formula, space group, case, method, remark, result, lab value
tetragonal AlScIn2N4, "I-4, no. 82", on the lattice of In2GaAlN4, HSE06 hybrid DFT, -, computed band gap Eg 3.04 eV, -
tetragonal CuAgTi2, "P4mm, no. 99", +1.5% biaxial strain in the (001) plane, r2SCAN meta-GGA, -, volume 15.7 A^3/atom, -
monoclinic VTi2CrC4, "C2/m, no. 12", -1.6% biaxial strain in the (100) plane, r2SCAN meta-GGA, -, DOS within ~0.2 eV of EF 0.423 states/eV per atom; strain energy per atom 9.712 meV/atom; average of the two in-plane principal stresses (tension taken as positive) -10.69 GPa, -
cubic HgTe, "F-43m, no. 216", -, WC, -, longitudinal wave velocity of the polycrystalline aggregate 2.781 km/s; isotropic aggregate VS 1.325 km/s; elastic Debye temperature θD 135.7 K, "longitudinal speed of sound 2.76 km/s (298 K), Debye temperature 147 K"
InGaP2, P3m1, -0.8% biaxial strain in the (0001) plane, PBE+D3, -, volume 23.0 A^3/atom, -
rhombohedral GaSc2Y2N5, "R3m, no. 160", -, DFT (PBE), doubtful: it includes the strain energy of another functional's geometry, formation energy from the elements -1.39 eV per atom, -
trigonal AlGa2B3N6, "P3m1, no. 156", -, r2SCAN+D3(BJ), -, computed band gap Eg 0.00 eV, -
cubic TaC, "F-43m, no. 216", at 3 GPa, DFT (PBEsol), -, volume 13.6 A^3/atom, TaC (Fm-3m) at ambient pressure: volume 11.04 Å³/atom (diffraction)
anatase TiO2, I41/amd, -, PET-OMat-S+D3(BJ) (machine-learned potential), -, volume 11.5 A^3/atom, volume 12.01 Å³/atom (diffraction)
trigonal W4Se5Te3, "P3m1, no. 156", -1.5% uniaxial strain along [1-100], PET-OMat-S+D3(BJ) (machine-learned potential), -, volume 21.4 A^3/atom, -
orthorhombic MnZr2GeSi3, "Cmcm, no. 63", -, DFT (PBE), -, maximum local spin moment 2.260 Bohr magnetons, -
Cs2HgF4, I4/mmm, +3% biaxial strain in the (001) plane, DFT-LDA, -, volume 21.4 A^3/atom, -
ZB InAs, -, +2.25% biaxial strain in the (110) plane, SevenNet-l3i5 (machine-learned potential), -, lowest Γ-point phonon frequency excluding acoustic modes (imaginary reported as negative) 189.4 1/cm, -
β-NaS, -, -1.5% biaxial strain in the (11-20) plane, PBE+D3, -, volume 21.6 A^3/atom, unstrained NaS (R-3m): volume 26.23 Å³/atom (diffraction)
tetragonal TiZrPb2O6, "P4/mmm, no. 123", -, DFT (PBEsol), -, harmonic average of the effective mass of holes over crystal directions 0.431 m_e; G_Hill 89.32 GPa; Hill-averaged Young's modulus 229.7 GPa; c11 297.8 GPa; c12 136.9 GPa, "PbZr0.5Ti0.5O3 (alloy): shear modulus 30 GPa (ceramic, sample possibly porous)"
1T-SnSSe, -, -, PBE+D3(BJ), -, G_Hill 21.24 GPa; Hill-averaged Young's modulus 52.99 GPa; c11 113.0 GPa; c12 30.55 GPa; c13 15.46 GPa, -
rhombohedral In2Fe4NbTa, "R-3m, no. 166", -1.2% biaxial strain in the (0001) plane, revPBE, doubtful, DOS within ~0.2 eV of EF 0.222 states/eV per atom, -
rhombohedral Sn6Cu5Co, "R-3, no. 148", -, DFT (PBE), -, lattice constant a 7.123 Å; lattice constant c 15.43 Å; mass density 8.004 g/cc; mean distance to the closest neighbouring atom 2.572 Å; d_min(Cu–first shell) 2.524 Å; maximum distance from Cu to its first-shell neighbors 2.757 Å, -
SiGe5N8, Pm, "+1.5% biaxial strain in the (001) plane, other dimensions held", SevenNet-l3i5 (machine-learned potential), -, strain energy per atom 6.996 meV/atom; average of the two in-plane principal stresses (tension taken as positive) 5.903 GPa, -
cubic perovskite PbMoO3, Pm-3m, at 4 GPa, PET-OMAD-S (machine-learned potential), -, lowest Γ-point phonon frequency excluding acoustic modes (imaginary reported as negative) 49.34 1/cm, -
monoclinic Ge2Si, "C2/m, no. 12", -, GFN1-xTB (tight binding), -, "G_Hill 37.37 GPa; Hill-averaged Young's modulus 95.96 GPa; νH 0.284; hardness (Vickers, empirical estimate) 5.643 GPa; longitudinal wave velocity of the polycrystalline aggregate 5.509 km/s", -
SnNb2CGe2, I-4m2, -, AM05, doubtful: it includes the strain energy of another functional's geometry, formation energy from the elements 0.27 eV per atom, -
FeCo2PtNi4, P-4m2, -, r2SCAN+rVV10, -, DOS within ~0.2 eV of EF 0.759 states/eV per atom; spin polarisation of the electronic states near the Fermi level -60.18 %; maximum local spin moment 2.988 Bohr magnetons, -
Au3La, Fm-3m, on the lattice of Mg3La, vdW-DF-cx, -, mean Fermi velocity ⟨vF⟩ 7.189 10⁵ m/s, -
tetragonal WTiO5, "I4mm, no. 107", -, DFT (PBE), doubtful: it includes the strain energy of another functional's geometry, formation energy from the elements -2.45 eV per atom, -
monoclinic Mo2WAl, "P2/m, no. 10", +1.6% biaxial strain in the (100) plane, r2SCAN meta-GGA, -, volume 15.8 A^3/atom, -
monoclinic AlGa3PAs3, "Cm, no. 8", -, DFT (PBE), -, CBM effective mass 0.06 m_e, -
YSc2InN4, I-4m2, -1% uniaxial strain along [110], DFT (PBEsol), -, "computed direct gap Eg,dir 0.624 eV", -
orthorhombic NiSi, "Pmmn, no. 59", -1.5% uniaxial strain along [100], PET-OMat-S (machine-learned potential), without LO-TO splitting, highest Γ-point phonon frequency 413 1/cm, "NiSi (Pnma): highest zone-centre phonon 398 cm⁻¹ (film, Raman scattering at room temperature)"
monoclinic Sn2Ge3Si7, "Cm, no. 8", -, SevenNet-l3i5 (machine-learned potential), -, formation energy from the elements 0.09 eV per atom, -
orthorhombic Ti2Cl3I3, "Amm2, no. 38", -, r2SCAN meta-GGA, -, maximum local spin moment 0.059 Bohr magnetons, -
Pt3TeS2Se3, -, "sheet, +1% biaxial strain in its plane", DFT-LDA, -, "strain energy per atom 1.884 meV/atom; average in-plane stress σ2D (+ tensile, − compressive) 0.958 N/m", -